formula  symmetry  system  experimental value  theory  remark  static dielectric constant κ
rhombohedral Sr4As2HBr  No. 166  -  -  DFT (r2SCAN)  -  19.5
monoclinic Cd2Zn3SSe4  No. 8  -  -  DFT (PBEsol)  doubtful  10.6
cubic Mg6SnS8  No. 225  -  -  DFT (r2SCAN)  -  13.5
tetragonal CsScO2  No. 129  -  -  DFT (PBEsol)  -  9.8
KAgTl2O2  Cm  on the lattice of KNaTl2O2  -  DFT (PBEsol)  doubtful  16.9
monoclinic Sr2TaNbF14  No. 6  -0.75% biaxial strain in the (001) plane  -  DFT (PBEsol)  -  9.5
KAgO2  C2/c  +1% biaxial strain in the (001) plane  -  DFT (r2SCAN)  -  6.2
Ca5Se4Te  I4/m  -1% biaxial strain in the (001) plane  -  DFT (PBEsol)  -  12.3
monoclinic Mg8SeSTe6  No. 6  -  -  DFT (PBEsol)  -  8.0
Rb2K2Sr3CaBi4  Fmm2  on the lattice of Rb2K2Sr3CaSb4  -  DFT (r2SCAN)  -  12.6
orthorhombic Li2BeS2  No. 72  -  -  DFT (PBEsol)  -  15.0
tetragonal Rb2GeF4Br2  No. 139  +0.75% biaxial strain in the (100) plane  -  DFT (PBEsol)  -  5.0
trigonal Cs2YLuS4  No. 164  on the lattice of Cs2LaLuS4  -  r2SCAN+D3(BJ)-ATM  -  12.5
tetragonal AcCuOTe  No. 129  -  -  DFT (r2SCAN)  -  17.1
KHClI  Pm  -  -  DFT (r2SCAN)  -  4.8
tetragonal MgZnSi2As4  No. 82  -  -  DFT (PBEsol)  doubtful  13.7
orthorhombic Be4CdSSe4  No. 44  -  -  DFT (PBEsol)  -  8.6
cubic Rb2MgCdF6  No. 225  -  -  DFT (PBEsol)  -  8.2
monoclinic In3GaAlP5  No. 8  -  -  DFT (PBEsol)  doubtful  13.1
orthorhombic YSc3InN5  No. 44  -  -  DFT (PBEsol)  doubtful  55.5
alpha-Ga2O3  No. 167  +3% uniaxial strain along [1-100]  Ga2O3 (alpha, corundum, R-3c): static permittivity 18.01 (film, along c, 300 K, infrared ellipsometry with LST relation)  DFT (PBEsol)  -  15.9
rhombohedral Ba2CdTeO6  No. 148  +3.6% biaxial strain in the (0001) plane, other dimensions held  -  DFT (r2SCAN)  -  22.7
orthorhombic Ca2ThTe4  No. 65  -  -  r2SCAN+D3(BJ)-ATM  -  12.2
monoclinic BaAgI3  No. 12  -  -  DFT (PBEsol)  -  8.3